* RuLi₂Cl₆ [R3̄]: DFT-PBEsol (remark: doubtful: it includes the strain energy of another functional's geometry) formation energy -1.15 eV/atom
* Na₂Rb₂SeTe [P4mm]: DFT-r2SCAN mean lattice thermal conductivity at 300 K 1.133 W/(m K), lattice thermal conductivity across the c axis at 300 K 1.246 W/(m K), lattice thermal conductivity along the c axis at 300 K 0.909 W/(m K), mean lattice thermal conductivity at 300 K with a single isotope of each element 1.139 W/(m K)
* CuAu₂Sc₃ [P4/mmm]: DFT-r2SCAN resistivity times mean free path, ρλ (along c) 14.40 10⁻¹⁶ Ω m²
* NaCaLaBr6 [P3]: DFT-HSE06 mean electron effective mass 1.30 m_e
* AlGaP₂ [P4̄m2], +0.5% (001) biaxial strain: DFT-r2SCAN strain normal to the (001) plane -0.457 %
* CuAu [Pm3̄m]: PBEsol+SOC density of states within about 0.2 eV of the Fermi level 0.295 states/eV per atom, mean Fermi velocity 11.80 10⁵ m/s
* hcp elemental lead [P6₃/mmc], starting from hexagonal close packing: DFT-r2SCAN density of states within about 0.2 eV of the Fermi level 0.531 states/eV per atom, mean Fermi velocity 12.08 10⁵ m/s, shear modulus (Hill average) 11.15 GPa, Young's modulus (Hill average) 30.88 GPa, Poisson's ratio (Hill average) 0.385, longitudinal speed of sound in a polycrystal 2.314 km/s; vs measured: Pb (Fm-3m): shear modulus = 11.3 GPa (the geometric mean of Voigt's and Reuss's estimates, extrapolated to 0 K, by ultrasonic pulse echo, on single crystals), Poisson's ratio = 0.45 (298 K), longitudinal speed of sound = 1960 m/s (298 K, rolled); Pb (fcc, Fm-3m): Young's modulus = 16 GPa (298 K)
* Al₂In₃P₄Sb [Imm2], ε_[100] = +0.8%, uniaxial: DFT-HSE06 calculated smallest direct gap 1.367 eV, energy relative to the unstrained cell 0.503 meV/atom, uniaxial stress, positive in tension 0.799 GPa
* η-trimanganese dinitride, ε_[001] = -0.8%, uniaxial: r²SCAN+rVV10 density of states within about 0.4 eV of the Fermi level 0.317 states/eV per atom, largest spin moment on one atom 3.488 μB; vs measured: unstrained Mn3N2 (I4/mmm): ordered moment = 3.4 μB (for Mn, 11 K, neutron powder diffraction)
* NbLaMg₂O₆ [R3]: DFT-PBEsol lowest optical phonon at the zone centre (negative if imaginary) 112.7 cm⁻¹
* N₂S₃O₂ [C2/c], 6 GPa: DFT (LDA) volume 12.7 Å³/atom
* Ge₉C [R3m]: vdW-DF-cx volume 21.3 Å³/atom